How well do first-principles methods describe trigonal Se (P3121)?

Lattice thermal conductivity at 300 K
- calculated, PET-OMat-S+D3(BJ) (machine-learned potential): 2.799 W/(m K)
- calculated, r²SCAN+rVV10: 2.3 W/(m K)
- calculated, r²SCAN+D3(BJ): 2.092 W/(m K)
- calculated, rVV10: 2.657 W/(m K)
- calculated, PET-MAD-S 1.6+D3(BJ) (machine-learned potential): 1.357 W/(m K)
- calculated, rev-vdW-DF2: 2.736 W/(m K)
- experiment: 2.04 W/(m K) (thermal conductivity, 300 K)
- experiment: 0.02 W/(cm K), or 2 W/(m K) (thermal conductivity, hexagonal, 300 K)

Shear modulus
- calculated, r2SCAN: 8 GPa
- calculated, rev-vdW-DF2: 15.8 GPa
- calculated, PET-MAD-S 1.6 (machine-learned potential): 4.65 GPa
- calculated, PET-OMat-S (machine-learned potential): 6.23 GPa
- calculated, PET-OMat-S+D3(BJ) (machine-learned potential): 14.79 GPa
- calculated, PBE: 6.5 GPa
- calculated, PET-MAD-S 1.6+D3(BJ) (machine-learned potential): 8.03 GPa
- calculated, LAK: 8.08 GPa
- calculated, MACE-MPA-0 (machine-learned potential): 5.09 GPa
- calculated, MS2: 6.56 GPa
- calculated, MACE-MPA-0+D3(BJ) (machine-learned potential): 7.23 GPa
- calculated, r²SCAN+D3(BJ): 10.9 GPa
- calculated, r²SCAN+rVV10: 11 GPa
- experiment: 6.46 GPa (gray)
- experiment: 9 GPa
- experiment: 9.2 GPa (hexagonal, 300 K, Voigt-Reuss-Hill average of measured single-crystal constants)
- experiment: 6.6 GPa (trigonal gray, polycrystal)

C11
- calculated, PET-OMat-S+D3(BJ) (machine-learned potential): 34.61 GPa
- calculated, r²SCAN+rVV10: 22.8 GPa
- calculated, PET-MAD-S 1.6+D3(BJ) (machine-learned potential): 14.71 GPa
- calculated, r2SCAN: 13.47 GPa
- calculated, r²SCAN+rVV10 and r²SCAN: 22.7 GPa
- calculated, LAK: 18.11 GPa
- calculated, MS2: 9.42 GPa
- calculated, PBE: 7.72 GPa
- calculated, PET-MAD-S 1.6 (machine-learned potential): 6.42 GPa
- calculated, PET-OMat-S (machine-learned potential): 8.27 GPa
- experiment: 18.7 GPa (hexagonal, single crystal, 300 K)
- experiment: 18.6 GPa (trigonal, single crystal, 298 K)
- experiment: 19.8 GPa (single crystal)